{"formula": "Zr4S5Se3", "sg": "Cm", "xc": "PBEsol", "average volume per atom [A^3/atom]": 23.6}
{"formula": "monoclinic disodium carbonate", "xc": "PBEsol", "average volume per atom [A^3/atom]": 11.4, "measured": "volume = 11.52 Å³/atom (diffraction)"}
{"formula": "hexagonal close-packed thulium", "case": "-2% axial strain in the [11-20] direction", "xc": "PBEsol", "remark": "doubtful", "elastic strain energy [meV atom⁻¹]": 1.262}
{"formula": "In4AlN3Sb2", "sg": "Cm", "xc": "PBE", "E_f [eV/atom]": -0.05}
{"formula": "Co7Rh", "sg": "Amm2", "xc": "PBEsol", "computed energy gap [eV]": 0.00}
{"formula": "SrHfZn2", "sg": "P4/mmm", "case": "uniaxially strained by +2% along [001], zero transverse strain", "xc": "PBE", "average distance from each atom to its closest neighbor [Å]": 3.002, "minimum first-shell distance around Zn [Å]": 2.880, "maximum first-shell bond length around zinc [Å]": 2.996}
{"formula": "TaW2Mo2C5", "sg": "P3m1", "xc": "PET-OMAD-S (machine-learned potential)", "average volume per atom [A^3/atom]": 10.4}
{"formula": "Ga4PAs3", "sg": "P-4m2", "xc": "HSE06", "computed lowest direct bandgap [eV]": 1.502, "measured": "Ga4PAs3 (alloy, F-43m): band gap = 1.72 eV (film, photoluminescence)"}
{"formula": "hexagonal indium mononitride", "case": "ε_biax = -2.25% in the (0001) plane", "xc": "PBEsol", "lowest optical phonon frequency at Γ (imaginary shown as negative) [1/cm]": 78.61}
{"formula": "Ge5Si", "sg": "P-3m1", "case": "ε_biax = -1% in the (0001) plane", "xc": "GFN1-xTB (tight binding)", "average volume per atom [A^3/atom]": 23.7}
{"formula": "chromium(III) nitride", "sg": "I4/mmm", "case": "ε_biax = +2.4% in the (001) plane", "xc": "LDA", "net magnetic moment μ [μB per atom]": 0.00}
{"formula": "monoclinic GaAlO3", "sg": "C2/m", "case": "ε_biax = +0.75% in the (001) plane", "xc": "PBEsol+D3(BJ)", "computed lowest direct bandgap [eV]": 3.260, "measured": "GaAlO3 (alloy, R-3c): band gap = 6.45 eV (film, XPS energy-loss onset)"}